First-principles data

GGA-PBEsol run on Si2CGe (space group #156), (0001)-plane biaxial strain: +1%, cell clamped out of plane finished: mean density of states in a window of roughly ±0.4 eV centred on E_F = 0.181 states/eV per atom, strain energy = 2.145 meV atom⁻¹, average of the two in-plane principal stresses (tension taken as positive) = 2.421 GPa
LDA run on Ru2AsSe (space group #25), constrained to the Ru2AsS lattice finished: average distance from each atom to its closest neighbor = 2.401 Å, mean bond length between the Se site and its 6 nearest neighbours = 2.543 Å
GGA-PBE run on SnPtS4, sheet finished: ionization energy = 6.30 eV
r²SCAN run on NiCo5Pd2 (space group #156), (0001)-plane biaxial strain: +3%, cell clamped out of plane finished: magnetic moment = 1.30 μB/atom
PBE+D3(BJ) run on ReSeTe (space group Pm) finished: mean density of states in a window of roughly ±0.4 eV centred on E_F = 0.445 states/eV per atom
PET-OMAD-S (machine-learned potential) run on Ge11C (space group #8) finished: lowest zone-centre optic mode frequency (negative when imaginary) = 50.36 cm⁻¹
WC run on MnS (space group R-3m), +1.6% uniaxial strain along [0001], other dimensions held finished: magnetic moment = 0.00 μB/atom
PET-MAD-S 1.6 (machine-learned potential) run on HfZr2TiN4 (space group #25), biaxially strained by +1% in the (001) plane finished: volume = 11.5 A^3/atom
PET-OMat-S (machine-learned potential) run on TiNbP2 (space group #187), pressure: 6 GPa finished: volume = 18.4 A^3/atom
LDA run on Zr2Ti3N5 (space group R-3m), +3% biaxial strain in the (0001) plane finished: mean density of states in a window of roughly ±0.2 eV centred on E_F = 0.383 states/eV per atom
GGA-PBE run on CuCr2Se4 (space group #227), +1.6% [001] uniaxial strain finished: mean density of states in a window of roughly ±0.4 eV centred on E_F = 0.344 states/eV per atom, spin polarization near E_F = 66.59 %, max. atomic spin moment m_s = 2.614 μ_B [observed: unstrained CuCr2Se4 (spinel, Fd-3m): ordered moment 2.3179 μB (for Cr, 298 K, B site)]
GGA-PBE run on Ba2BiTaO6 (space group #87), +2.4% [001] uniaxial strain finished: calculated minimum direct band gap = 2.614 eV [observed: Ba2BiTaO6 (R-3): band gap 3.2 eV (film, 40 nm, optical absorption)]